HSE06+D3 gives rhombohedral perovskite barium cerium oxide an atomic volume of 16 Å^3/atom. In the lab, BaCeO3 (R-3c) shows a volume of 17.32 Å³/atom (diffraction).
r²SCAN+rVV10 predicts that WMn₂B (space group Cmcm) has an atomic volume of 11 Å^3/atom.
r²SCAN+U predicts that Mn₃ClF₅ (space group Cmmm) has an atomic volume of 14 Å^3/atom.
r2SCAN predicts that barium iridium trioxide (BaIrO₃) (space group C2/c) has an atomic volume of 14 Å^3/atom. In the lab, BaIrO3 (Pm-3m) shows a volume of 13.79 Å³/atom (diffraction).
r2SCAN predicts that RaRu₂Ge₂ (space group Fddd) has an atomic volume of 22 Å^3/atom.
HSE06 predicts that calcium ferrite-type CaAl2O4 (space group Pnma) has an atomic volume of 9 Å^3/atom. As measured, CaAl2O4 (P21/c) has a volume of 12.73 Å³/atom (diffraction).
r²SCAN+rVV10 predicts that Y₃AlO₆ (space group R3̄) has an atomic volume of 13 Å^3/atom.
r2SCAN predicts that ZrAuAl2 (space group P4/mmm) has an atomic volume of 17 Å^3/atom.
r²SCAN+rVV10 gives MoAs₂O₆ (space group Fmm2) an atomic volume of 13 Å^3/atom.
r2SCAN predicts that KCu₃S₂ (space group C2/m) has an atomic volume of 18 Å^3/atom. When KCu3S2 (C2/m) is measured, the volume is 18.23 Å³/atom (diffraction).
r²SCAN+rVV10 gives U₂C₂Se (space group P3̄m1) an atomic volume of 18 Å^3/atom.
r2SCAN predicts that ScAuZn₄ (space group I4̄m2) has an atomic volume of 16 Å^3/atom.
r²SCAN+rVV10 predicts that YGa₃N₄ (space group Cm) has an atomic volume of 13 Å^3/atom.
r2SCAN predicts that RuTaO₄ (space group I4₁md) has an atomic volume of 11 Å^3/atom.
r2SCAN gives Hf₂Ni (space group C2/m) an atomic volume of 18 Å^3/atom. Experiment gives Hf2Ni (I4/mcm) a volume of 17.95 Å³/atom (diffraction).
r2SCAN gives MgZrGa2 (space group P4/mmm) an atomic volume of 18 Å^3/atom.
HSEsol predicts that AgAlSeS (space group Cc) has an atomic volume of 22 Å^3/atom.
HSE06 predicts that Ba₅Au₂O₈ (space group I4/mmm) has an atomic volume of 17 Å^3/atom.
r2SCAN gives IrAg₃ (space group Cmmm) an atomic volume of 16 Å^3/atom.
r²SCAN+rVV10 predicts that K₂PbTe₂ (space group C2/c) has an atomic volume of 42 Å^3/atom.
r2SCAN gives Fe32Ge16Si16N (space group Immm) (no spin) an atomic volume of 11 Å^3/atom.
PBEsol gives beta-USi2 (space group P6/mmm) an atomic volume of 17 Å^3/atom. Experimentally, USi2 (P6/mmm) has a volume of 20.08 Å³/atom (diffraction).
r2SCAN predicts that Lu₅Ga₃ (space group P6₃/mcm) has an atomic volume of 24 Å^3/atom.
PBEsol predicts that LaPt₅Ge₃ (space group Cmc2₁) has an atomic volume of 18 Å^3/atom.
r²SCAN+rVV10 gives CaLu2O4 (space group Pnma) an atomic volume of 13 Å^3/atom. In experiments on it, the volume is 13.29 Å³/atom (diffraction).
r2SCAN gives YGaN₂ (space group Pmc2₁) an atomic volume of 14 Å^3/atom.
r²SCANh gives YSc₁₇Ir₆O₃₆ (space group P1) an atomic volume of 12 Å^3/atom.
HSEsol predicts that PbMg16Cd7Te8Se16 (space group Pm) has an atomic volume of 29 Å^3/atom.
PBEsol predicts that ZrTi5C3 (space group C2/m) has an atomic volume of 14 Å^3/atom.
r2SCAN gives Pd₅Ag₂Sb (space group I4/mmm) an atomic volume of 16 Å^3/atom.
r2SCAN gives Ti₄GaB₂ (space group Cmcm) an atomic volume of 14 Å^3/atom.
r2SCAN gives Ba₄Ag₃In (space group Pmm2) an atomic volume of 38 Å^3/atom.